Computed values

r2SCAN, for the best-conducting or the mean polarisation predicts that Pt₂Al₃Ge [Pnma, orthorhombic] (remark: above a zero of ε1 at 2.84 eV that is too damped to count) has an energy of the lowest plasmon for the best-conducting or the mean polarisation of 17.26 eV. r2SCAN gives ordered Mg₀.₅Cd₀.₅S [I-42d, tetragonal] a shear modulus of 19 GPa and a Young's modulus of 52 GPa. r2SCAN gives the (10-11) Hf₂AuC surface [P6₃/mmc, hexagonal] a surface energy of 1.9 J/m². HSE06 predicts that ordered Cd₀.₁₅Zn₀.₈₅O [Pm, monoclinic] has a net moment of 0.0 μB per atom. DD-r2SCANH with spin-orbit coupling predicts that BaMg₂Sb₂ [P-3m1, trigonal] has an excess of the least direct gap over the band gap by DD-r2SCANH of 0.84 eV. r2SCAN, with independent particles predicts that Ta3Ge [I-4] has a film's extinction coefficient k at 193 nm of 2.20, a film's refractive index n at 193 nm of 2.16 and a thickness for an optical density of 3 at 193 nm of 48 nm. Boltzmann equation in PET-MAD, on a structure that the potential relaxed and DFT didn't predicts that Ti2Ta2O9 [Pmmn] (temperature: 300) has a mean lattice thermal conductivity at 300 K by the Boltzmann equation in a learned potential of 5.09 W/(m K), a mean lattice thermal conductivity with one isotope of each element at 300 K by the Boltzmann equation in a learned potential of 5.10 W/(m K), a mean width of the phonons, as a share of their frequency, at 300 K by the Boltzmann equation in a learned potential of 2.96 %, a share of the lattice thermal conductivity that is tunnelling between modes at 300 K by the Boltzmann equation in a learned potential of 8.68 %, a share of the heat-carrying phonons' scattering that is by four-phonon collisions at 300 K by the Boltzmann equation in a learned potential of 9.7 % and a free path beyond which half of the heat is carried at 300 K by the Boltzmann equation in a learned potential of 19.8 nm. r2SCAN predicts that Ni₃PdSi₄ [P2₁/m, monoclinic] has a shear modulus of 80 GPa and a Young's modulus of 208 GPa. r2SCANh predicts that SrPbCu₄O₄ [P2₁/c, monoclinic] has a volume of 15 Å³ per atom. r2SCAN predicts that the (100) surface of BaTiSi2O7 [P4bm] has an ionization potential of 6.3 eV. the Boltzmann equation for a metal (on r2SCAN's electron-phonon coupling, with PBEsol's spin-orbit correction) gives HfNb₂C₃ [P-3m1, trigonal] (spin-orbit: if heavy) a phonon-limited resistivity at 300 K of 28.79 μΩ cm, a phonon-limited resistivity at 300 K along the best direction in r2SCAN, with any correction for spin-orbit coupling of 27.76 μΩ cm, a ratio of the highest to the lowest resistivity by direction in r2SCAN, with any correction for spin-orbit coupling of 1.12, a mean free path of electrons at 300 K in r2SCAN, with any correction for spin-orbit coupling of 4.5 nm, a Drude lifetime of the electrons at 300 K in r2SCAN, with any correction for spin-orbit coupling of 6.0 fs and a resistivity at 300 K of a square wire 8 nm wide in r2SCAN, with any correction for spin-orbit coupling of 41.8 μΩ cm. HSE06 predicts that (NO)₂(B₂F₇)(BF₄) [C2, monoclinic] has a theoretical least direct gap of 5.25 eV. r2SCAN predicts that ScAl₇As [P4/nmm, tetragonal] (spin-restricted) has a density of 3.25 g/cm³, a cohesive energy of 3.82 eV/atom and a states at Fermi level of 0.291 per eV per atom. Boltzmann equation in PET-MAD, on a structure that the potential relaxed and DFT didn't predicts that Be4PoTe3 [R3m] (temperature: 300) has a share of the lattice thermal conductivity that is tunnelling between modes at 300 K by the Boltzmann equation in a learned potential of 0.35 %, a share of the heat-carrying phonons' scattering that is by four-phonon collisions at 300 K by the Boltzmann equation in a learned potential of 11.0 %, a free path beyond which half of the heat is carried at 300 K by the Boltzmann equation in a learned potential of 124.1 nm, a lattice thermal conductivity along a at 300 K by the Boltzmann equation in a learned potential of 43.60 W/(m K), a lattice thermal conductivity along b at 300 K by the Boltzmann equation in a learned potential of 43.60 W/(m K) and a lattice thermal conductivity along c at 300 K by the Boltzmann equation in a learned potential of 21.68 W/(m K). HSE06+D3 gives GaSeCl [Pnnm, orthorhombic] a volume of 25 Å³ per atom. perturbation theory (r2SCAN) gives BaLaThAu₃Bi₄ [Cc, monoclinic] (temperature: 300, bands: hse06, carriers: holes, doping: 19) an electronic permittivity, as AMSET was given it of 29.9. Boltzmann equation in r2SCAN+rVV10, with Lu's mass set to 45 gives LuScBr4Cl2 [C2/m] (temperature: 300, mass of: Lu, mass: 45.0) a share of the lattice thermal conductivity that is tunnelling between modes at 300 K by the Boltzmann equation in r2SCAN, with one element's mass changed of 7.44 %, a share of the heat-carrying phonons' scattering that is by four-phonon collisions at 300 K by the Boltzmann equation in r2SCAN, with one element's mass changed of 17.6 %, a free path beyond which half of the heat is carried at 300 K by the Boltzmann equation in r2SCAN, with one element's mass changed of 10.0 nm, a lattice thermal conductivity along a at 300 K by the Boltzmann equation in r2SCAN, with one element's mass changed of 0.96 W/(m K), a lattice thermal conductivity along b at 300 K by the Boltzmann equation in r2SCAN, with one element's mass changed of 4.80 W/(m K) and a lattice thermal conductivity along c at 300 K by the Boltzmann equation in r2SCAN, with one element's mass changed of 2.74 W/(m K). r2SCAN+rVV10 gives YSi3O [P-3m1] (temperature: 300) a lattice thermal conductivity along c at 300 K by the Boltzmann equation in r2SCAN of 10.93 W/(m K). r2SCAN+rVV10 gives Cs₇NbBi₂Sb₂ [Pmn2₁, orthorhombic] (temperature: 300) a lattice thermal conductivity in its best direction at 300 K by the Boltzmann equation in r2SCAN of 0.22 W/(m K), a mean lattice thermal conductivity with one isotope of each element at 300 K by the Boltzmann equation in r2SCAN of 0.21 W/(m K), a share of the heat-carrying phonons' scattering that is by four-phonon collisions at 300 K by the Boltzmann equation in r2SCAN of 12.4 %, a free path beyond which half of the heat is carried at 300 K by the Boltzmann equation in r2SCAN of 12.3 nm, a lattice thermal conductivity along a at 300 K by the Boltzmann equation in r2SCAN of 0.21 W/(m K) and a lattice thermal conductivity along b at 300 K by the Boltzmann equation in r2SCAN of 0.22 W/(m K). Measurements on AuPS4 (P-1) find a volume of 26.50 Å³/atom (diffraction). rev-vdW-DF2 predicts that AuPS₄ [P-1, triclinic] has a volume of 25 Å³ per atom. r2SCAN gives Hf₆TaN₈ [Fm-3m, cubic] a volume of 12 Å³ per atom. r2SCANh predicts that CaTi₃O₇ [C2/c, monoclinic] (remark: without LO-TO splitting) has a top optical phonon of 872 cm⁻¹. HSE06 predicts that Ba₂AgBi [Fm-3m, cubic] has a theoretical band gap of 0.3 eV. r2SCAN gives FeAlN₂ [P-4m2, tetragonal] a theoretical band gap of 1.5 eV.